Calculated properties

Formula  Space group  System  experimental value  Functional  Remark  Result
vanadium oxide (VO₂)  I4/m, No. 87  -  VO2 (P21/c): volume 9.79 Å³/atom (diffraction)  SevenNet-0 (machine-learned potential)  doubtful: it relaxed to a cell whose proportions differ from the given one's by over 8%  volume 12.6 Å^3/atom
manganese zinc titanium oxide (MnZnTiO₄)  Imma, No. 74  ε_[001] = +1.5%, uniaxial  -  GGA-PBE  -  a-axis length 5.979 Å; length of lattice vector b 5.977 Å; cell parameter along the c axis 8.951 Å; crystal density 4.821 g/cc; mean NN distance 2.015 Å; shortest O nearest-neighbour distance 1.998 Å